Calculated properties

1. trigonal Hf<sub>4</sub>S<sub>3</sub>Se<sub>5</sub> (P3m1), P<sub>Se</sub> center (site 4 of 5), sublattice concentration 1/20: PET-OMat-S+D3(BJ) (machine-learned potential) substitutional energy 1.89 eV
2. orthorhombic PbGe<sub>2</sub>Si<sub>5</sub> (Fmm2): DFT (PBEsol) median of the optical transition energies 3.110 eV
3. monoclinic Pt<sub>7</sub>Rh<sub>2</sub>La<sub>3</sub> (C2/m), V<sub>Rh</sub><sup>×</sup> center, 36-atom supercell, referenced to the pure elements: optB88-vdW (remark: doubtful: it includes the strain energy of another functional's geometry) E<sub>form</sub> 0.55 eV
4. tetragonal Nb<sub>4</sub>BaO<sub>6</sub> (P4/mmm), Pb<sub>Nb</sub> center (5-fold site), sublattice concentration 1/16: r2SCAN meta-GGA mean density of states in a window of roughly ±0.4 eV centred on E<sub>F</sub> 0.218 states/eV per atom
5. CoKCl<sub>3</sub>, (10-10)-oriented film, roughly 12 angstroms thick, using the ordered phase's crystallographic axes: PBEsol+DMFT theoretical VBM–CBM gap 3.81 eV
6. NbNi8, (100) film, about 11 Å thick ({110} on the underlying cubic axes), with Cu for the outermost Ni: DFT (PBEsol) WF 4.83 eV
7. rhombohedral CrSrF<sub>6</sub> (R-3m), (11-20) slab, 3.6 Å thin film: vdW-DF2 maximum site-projected spin moment 1.829 Bohr magnetons
8. orthorhombic RhTi<sub>7</sub> (Immm): DFT (PBEsol) formation energy -0.21 eV/atom
9. KNaTeBr6 (P312), (11-20) surface, 3.7 Å film: DFT (PBEsol) WF 6.06 eV
10. TaHfS₃Se (#6), isolated sheet, number of layers: 3: HSEsol theoretical VBM–CBM gap 0.00 eV
11. hexagonal HCoOCl (P6<sub>3</sub>mc), Fe<sub>Co</sub> center, 5.56% Fe-doped: r²SCAN+rVV10 (remark: doubtful: the run may have ended in a false, metastable or unconverged electronic or spin state) theoretical largest spacing between adjacent energy levels near the Fermi level 1.439 eV, theoretical energy separation between the highest filled and lowest empty states 0.000 eV
12. monoclinic BaO<sub>6</sub>Br<sub>2</sub> (C2/c): MACE-MPA-0 (machine-learned potential) formation energy -0.94 eV/atom [observed: formation enthalpy = -752.7 kJ/mol (compiled standard thermochemical table)]
13. Gd2BiO2 (I4/mmm): DFT (PBEsol) mean density of states in a window of roughly ±0.4 eV centred on E<sub>F</sub> 0.148 states/eV per atom, spin polarization near E<sub>F</sub> -15.49 %, maximum site-projected spin moment 6.827 Bohr magnetons
14. tetragonal Zn<sub>5</sub>AuPd<sub>4</sub> (P4/mmm): PET-OMat-S (machine-learned potential) formation energy -0.50 eV/atom
15. tetragonal FeCuSb (P4/nmm), (100) slab, 3.8 Å thin film: r2SCAN meta-GGA WF 4.58 eV
16. Ni2GaS3 (Cc), neutral Ga-on-Ni antisite (site 2 of 2), 36-atom cell: HSE12s mean density of states in a window of roughly ±0.4 eV centred on E<sub>F</sub> 0.278 states/eV per atom
17. monoclinic AlIn<sub>5</sub>P<sub>4</sub>As<sub>2</sub> (Pm), Al<sub>P</sub><sup>×</sup> center (site 4 of 4), 24-atom supercell, referenced to the pure elements: HSE06 hybrid DFT (remark: doubtful: it includes the strain energy of another functional's geometry) E<sub>form</sub> 3.27 eV
18. orthorhombic Ta<sub>2</sub>O<sub>5</sub> (Cmmm), Se<sub>O</sub> center (site 3 of 3), sublattice concentration 1/30: r²SCAN+D3(BJ)-ATM theoretical largest spacing between adjacent energy levels near the Fermi level 1.895 eV, theoretical energy separation between the highest filled and lowest empty states 1.895 eV [observed: undoped Ta2O5 (orthorhombic): band gap = 4.1 eV]
19. trigonal Al<sub>3</sub>Ga<sub>3</sub>N<sub>5</sub>As (P3m1), F<sub>i</sub><sup>×</sup> center, 48-atom simulation cell: HSE06 hybrid DFT mean density of states in a window of roughly ±0.4 eV centred on E<sub>F</sub> 0.049 states/eV per atom
20. orthorhombic CaBaSi (Pnma), (010) slab, 7.5 Å thin film: r2SCAN meta-GGA mean nearest-neighbour distance 3.036 Å, film thickness (nucleus to nucleus) 6.165 Å, minimum atomic pair distance r<sub>min</sub> 2.878 Å
21. monoclinic Ge<sub>6</sub>Si<sub>5</sub>C (Cm): DFT (PBEsol) formation energy 0.21 eV/atom
22. trigonal GaAl<sub>2</sub>B<sub>3</sub>N<sub>6</sub> (P31m), V<sub>B</sub><sup>×</sup> center, 36-atom supercell, referenced to the pure elements: PET-OMat-S (machine-learned potential) E<sub>form</sub> 5.07 eV
23. rhombohedral AlZnAsS (R3m): PET-OMAD-S+D3(BJ) (machine-learned potential) (remark: without LO-TO splitting) highest optical phonon frequency at Γ 421 cm^-1
24. Cu<sub>3</sub>YSr<sub>2</sub>O<sub>6</sub>, (101)-oriented film, thickness ≈ 11 Å, indices referred to the ordered cell, Au substituted for the outermost Cu: HSE06 hybrid DFT mean density of states in a window of roughly ±0.2 eV centred on E<sub>F</sub> 0.096 states/eV per atom, spin polarization near E<sub>F</sub> 64.91 %, maximum site-projected spin moment 0.705 Bohr magnetons
25. M-YTaO4 (C2/c), (110) surface, 9.5 Å film: HSE06 hybrid DFT E<sub>vac</sub> − E<sub>CBM</sub> 1.04 eV
26. scheelite-type ZrSiO<sub>4</sub>, As<sub>Si</sub> center, sublattice concentration 1/4: GAM (remark: doubtful: it includes the strain energy of another functional's geometry) substitutional energy 5.84 eV
27. ZrWN (P4/nmm), neutral N vacancy, 24-atom cell: HSE06 hybrid DFT mean density of states in a window of roughly ±0.4 eV centred on E<sub>F</sub> 0.564 states/eV per atom
28. orthorhombic Au<sub>5</sub>Ta (Amm2): r2SCAN meta-GGA Debye temperature from elastic constants 177.7 K
29. YHBr2 (R3m), neutral H interstitial, 28-atom cell: SCAN+rVV10 net μ<sub>spin</sub> per cell 1 Bohr magnetons, maximum site-projected spin moment 0.129 Bohr magnetons
30. NiYb<sub>2</sub>BaO<sub>5</sub>, (100)-oriented film, ≈7 Å thick, Ni → Pt substitution at the outermost Ni sites: MGGAC (remark: doubtful; 4f levels left out) E<sub>vac</sub> − E<sub>CBM</sub> 2.05 eV
31. tetragonal Ag<sub>2</sub>AuS<sub>2</sub> (I4/mmm): rVV10 mean density of states in a window of roughly ±0.4 eV centred on E<sub>F</sub> 0.244 states/eV per atom
32. rhombohedral Cd<sub>3</sub>Mg<sub>2</sub>S<sub>5</sub> (R-3m), (11-20) slab, 7.5 Å thin film: DFT (PBEsol) E<sub>vac</sub> − E<sub>CBM</sub> 4.46 eV